Calculated properties

Calculations on Co₁₄FePt [Amm2] with PET-OMat-S (machine-learned potential) yield a volume of 11 Å³ per atom.

Calculations on Ge₅Sn [Cm] with GGA-PBEsol yield a volume of 25 Å³ per atom.

With GGA-PBEsol, we obtain for UNi5 [F-43m] (+3% biaxial strain in the (001) plane) a volume of 13 Å³ per atom.

Calculations on Cd₃Te₅Zn₂ [Cm] with PET-OMat-S (machine-learned potential) yield a volume of 33 Å³ per atom.

Calculations on LaAu2Sn [R-3m] with MACE-MPA-0 (machine-learned potential) yield a volume of 24 Å³ per atom.

With rev-vdW-DF2, we obtain for AgAuS₂ [C2/m] ((010) plane strained biaxially by +1.5%) a volume of 21 Å³ per atom.

With PET-OMat-S (machine-learned potential), we obtain for δ-molybdenum mononitride [P6₃mc] a volume of 10 Å³ per atom. As measured, MoN (P63mc) has a volume of 10.01 Å³/atom (diffraction).

With r²SCAN+D3(BJ), we obtain for Se₃TeZr₂ [P-6m2] a volume of 27 Å³ per atom.

Calculations on Ag₂CuIn₂Ni [P3m1] with r²SCAN yield a volume of 16 Å³ per atom.

Calculations on Cu₃V [Pm-3m] with WC yield a volume of 12 Å³ per atom.

With HSE06, we obtain for IrNiAg3Ru2 [Cm] a volume of 15 Å³ per atom.

Calculations on CsHgN₃O₆ [R3] ((0001) plane strained biaxially by -4.5%) with HSE06 yield a volume of 15 Å³ per atom.

With HSE06, we obtain for CaCoGe [P4/nmm] a volume of 19 Å³ per atom.

With GGA-PBEsol, we obtain for LaZn3Al [I4mm] (-0.8% uniaxial strain along [110]) a volume of 19 Å³ per atom.

Calculations on CNZr₄ [Cmmm] with r²SCAN yield a volume of 17 Å³ per atom.

Calculations on AgAu₃Bi₂In₂ [Pmmm] with GGA-PBEsol yield a volume of 22 Å³ per atom.